Simulation summary

With r²SCAN, we obtain for orthorhombic CrMnP2 [Pmc2_1] a G-modulus of 74 GPa and a Young's modulus E of 167 GPa.
Calculations on orthorhombic Nd2Rh3Al9 [Cmcm] with r²SCAN yield an atomic volume of 17.1 Å³ per atom.
With HSE, we obtain for orthorhombic Ag3PS4 [Pmn2_1] a Nv*K* for holes (HSE06) of 1.2, a smallest eigenvalue of the HSE06 hole effective mass tensor of 0.56 m₀, a HSE06 hole effective mass along the heaviest direction of 2.82 m₀, a minimum vertical separation between the two highest valence bands near the VBM (HSE06) of 0.24 eV, an assured hole Fermi surface complexity factor (HSE06) of 1.2 and an assured DOS mass md* for holes from HSE06 of 1.12 m₀.
Calculations on Al2SiSe [I-42d] with r2SCANh, of the electrons alone, at long wavelengths yield a n_max − n_min of 0.049 and an index of refraction of 2.919.
With r²SCAN, we obtain for a (10-11)-oriented surface of AlB2-type ZrB2 [P6/mmm] a work function of 4.09 eV. Experiment gives ZrB2 (P6/mmm) a work function of 3.74 eV (298 K).
Calculations on Th5Ge4S [I4/m] with r²SCAN yield a D_calc of 8.96 g/cc, a decomposition energy (negative if stable) of 1 meV per atom, an atomization energy per atom of 5.99 eV/atom and a DOS at EF of 0.43 per eV per atom.
Calculations on monoclinic CuPO3F [P2_1/c] with r2SCAN+U yield a B0 of 28 GPa.
With r2SCAN0, we obtain for M'-DyTaO4 a high-frequency relative permittivity of 3.95, a frequency of the softest optical mode at the Brillouin-zone center of 113 1/cm and a highest Γ-point phonon frequency including LO–TO splitting of 863 1/cm. In experiments on it, the electronic permittivity is 4.66 (M'-type fergusonite, P2/a, ceramic, 300 K, infrared reflectivity fit).
With Boltzmann equation in r2SCAN, we obtain for Ruddlesden–Popper Sr3Ti2O7 [I4/mmm] an off-diagonal fraction κOD/κL at 300 K (BTE, r2SCAN) of 17.27 %, a κL anisotropy (max/min) at 300 K from the r²SCAN phonon BTE of 1.96, a lowest principal lattice thermal conductivity at 300 K from the phonon Boltzmann equation with r2SCAN force constants of 2.93 W m-1 K-1, a mean ratio of phonon line width to phonon frequency at 300 K (DFT-BTE, r2SCAN) of 4.16 % and a mean phonon thermal conductivity at 300 K calculated with the r2SCAN functional of 4.79 W m-1 K-1.
Calculations on monoclinic InRuO4 [P2_1/c] with r²SCAN yield a calculated min. direct gap of 0.70 eV.
Calculations on monoclinic K4GaAl2Si3O12Br [Cc] with r²SCAN yield a D_calc of 2.58 g/cc, a decomposition energy (negative if stable) of 7 meV per atom and an atomization energy per atom of 5.52 eV/atom.
With r²SCAN, we obtain for rhombohedral CdGaAsS [R3m] a calculated min. direct gap of 1.00 eV.
Calculations on full-Heusler ScNi2In with r²SCAN yield a phonon-limited resistivity at 300 K along the most conductive direction (r2SCAN) of 14.39 μΩ-cm and a weight resistivity due to phonon scattering (T = 300 K) of 110.0 μΩ cm g/cm³.
With r²SCAN, we obtain for a (30-31)-oriented surface of D019 MoRh3 [P6_3/mmc] a surface energy γ of 2.75 J/m2.
Calculations on a (210)-oriented surface of tetragonal Mg4In5Al [P4/m] with r²SCAN yield a work function of 3.94 eV.
Calculations on 1T-GeS2 [P-3m1] with a thermal average over PBEsol's bands (fitted to HSE06's) yield an electron conductivity effective mass (HSE06) of 0.393 m₀.